Simulation summary

Q: What does DFT-PBEsol give for LuMn26Co27 (space group Pm-3m)?
A: The volume is 11.3 Å³/atom.

Task: estimate the r2SCAN+rVV10 result for a (0 0 1) slab of Sb2SeBr4 (space group P1).
Answer: surface energy 0.18 J/m2

Task: estimate the r2SCAN+rVV10 result for a (01-15) slab of ordered Ga0.5Al0.5Sb (space group R3m) (remark: may be polar).
Answer: surface energy 0.90 J/m2

Task: estimate the DFT (r2SCAN) result for AlTe (aluminum monotelluride) (space group P6_3/mmc).
Answer: shear modulus 12 GPa and Young's modulus 29 GPa

Q: What does hybrid DFT (HSE06) give for YSc22MoSe24S24 (space group P1)?
A: The calculated band gap is 1.74 eV.

Task: estimate the r2SCAN+rVV10 result for a (1 0 0) slab of MnIn23As8Se23Br (space group Cm) (remark: may be polar).
Answer: surface energy 0.58 J/m2

Task: estimate the DFT (r2SCAN) result for Ti2In2N (space group R-3m).
Answer: formation energy -0.93 eV/atom

Task: estimate the DFT (r2SCAN) result for rock-salt silver chloride.
Answer: volume 21.3 Å³/atom
As measured, AgCl (Fm-3m) has a volume of 21.33 Å³/atom (diffraction).